Simulation summary

[r²SCAN+U] zinc iron rhodium oxide (ZnFeRhO4) in Imma, No. 74: ρ = 6.29 g cm⁻³, decomposition energy ΔEd (compound minus competing phases) = -3 meV/atom
[r2SCAN] Na4HgO3 in C2/m: mean atomic volume = 16.5 Å³/atom
[r2SCAN] europium niobium sulfide (EuNb3S6) in P6322, No. 182: ρ = 4.81 g cm⁻³, decomposition energy ΔEd (compound minus competing phases) = -36 meV/atom, crystal binding energy relative to isolated atoms = 5.52 eV per atom, electronic DOS g(EF) = 0.51 per eV per atom
[PBE] thallium gallium fluoride (Tl3GaF6) in P21/c, No. 14: calculated min. direct gap = 4.15 eV
[r²SCAN+rVV10] KMnHO in Pca21, No. 29: ρ = 2.91 g cm⁻³, decomposition energy ΔEd (compound minus competing phases) = 6 meV/atom, crystal binding energy relative to isolated atoms = 3.52 eV per atom
[r2SCAN] intermetallic Mn8Ni5Rh3 in Pm-3m, No. 221: max. atomic moment = 3.77 μ_B, Js = 2.07 T, Fermi-level spin polarization magnitude = 82 %, energy of the lowest non-ferromagnetic order relative to the ferromagnetic state = 111 meV per magnetic atom
[r2SCAN] ScZrB4 in P6/mmm: mean atomic volume = 10.2 Å³/atom
[r²SCAN+U] barium calcium iron oxide (BaCaFe4O8) in P-31m, No. 162: mean atomic volume = 14.0 Å³/atom; vs measured: volume 13.93 Å³/atom (diffraction)
[rev-vdW-DF2] LiBaN in R-3m: ρ = 4.23 g cm⁻³, electronic DOS g(EF) = 0.252 per eV per atom
[HSE06] Tl3NbTe4 in I-43m: calculated min. direct gap = 2.06 eV, ρ = 6.83 g cm⁻³, decomposition energy ΔEd (compound minus competing phases) = 19 meV/atom
[rev-vdW-DF2] Bi4GeTe7 in P-3m1, No. 164: formation energy from the elements = -0.20 eV per atom; vs measured: formation enthalpy -191 kJ/mol
[PBE] tantalum iron boride (TaFeB) in P-62m, No. 189, nonmagnetic calculation: ρ = 12.51 g cm⁻³, crystal binding energy relative to isolated atoms = 7.06 eV per atom, electronic DOS g(EF) = 0.61 per eV per atom
[r2SCAN] intermetallic Fe2Co5Al in I4/mmm, No. 139: calculated band gap = 0.00 eV
[HSE06] SrLu2O4 in Fd-3m: magnetization M = 0.00 μ_B/atom
[r²SCAN+rVV10] Cs2MnO2 in I4/mmm: formation energy from the elements = -1.46 eV per atom
[r2SCAN] intermetallic VReIr in Pnma, No. 62: calculated band gap = 0.00 eV
[r2SCAN] ilmenite-type NaNbO3 in R-3: shear modulus μ = 43.5 GPa, modulus of elasticity = 112 GPa
[r2SCAN] NpNiGa5 in P4/mmm: max. atomic moment = 3.41 μ_B, Js = 0.00 T, Fermi-level spin polarization magnitude = 0.0 %, energy of the lowest non-ferromagnetic order relative to the ferromagnetic state = -124 meV per magnetic atom
[r²SCAN+U] copper nickel fluoride (CuNiF6) in R-3, No. 148: calculated band gap = 1.61 eV
[r2SCAN] LiMn2NSe in P4/mmm: maximum spin polarization of the current over all directions = 0.0 %, maximum altermagnetic spin splitting = 0.00 eV, average AM spin splitting = 0.000 eV, energy gain of the most stable altermagnetic configuration over the lowest non-altermagnetic one = -70.0 meV per magnetic atom
[r2SCAN] RbHg2F6 in P4/mmm: formation energy from the elements = -1.79 eV per atom
[r2SCAN] rubidium barium tantalum sulfide (RbBaTa2S6) in P-3m1, No. 164: formation energy from the elements = -1.56 eV per atom
[r2SCAN] thallium molybdenum oxide (Tl4MoO5) in I-4, No. 82: mean atomic volume = 24.5 Å³/atom
[HSEsol] GaBS3 in Cc, No. 9: calculated min. direct gap = 3.34 eV, ρ = 3.46 g cm⁻³, decomposition energy ΔEd (compound minus competing phases) = 51 meV/atom
[r2SCAN] intermetallic RbPt2 in Cmmm, No. 65: mean atomic volume = 24.2 Å³/atom
[PBE] MgSnN2 in Pna21: magnetization M = 0.00 μ_B/atom
[HSE06] CrBr2F in Immm: spin-alignment-induced bandgap narrowing in HSE06 = 0.37 eV, HSE06 band gap in the ferromagnetic state = 2.40 eV
[r2SCAN] LiOsO2F2 in P-421m, No. 113: ρ = 6.88 g cm⁻³, crystal binding energy relative to isolated atoms = 4.84 eV per atom
[r2SCAN] intermetallic ScTiNi2Sn in P4/mbm, No. 127: magnetization M = 0.00 μ_B/atom
[r2SCAN] CaSn(BO3)2 in P63/m, No. 176: formation energy from the elements = -2.62 eV per atom
[AFQMC on cohesion (with the RPA's size correction)] copper magnesium sulfide (Cu2MgS2) in P-3m1, No. 164: cohesive energy from auxiliary-field quantum Monte Carlo = 3.71 eV per atom, fraction of the cohesive energy due to electron correlation = 45 %
[r2SCAN] lithium actinium tantalum oxide (LiAc2TaO6) in P21/m, No. 11: mean atomic volume = 14.1 Å³/atom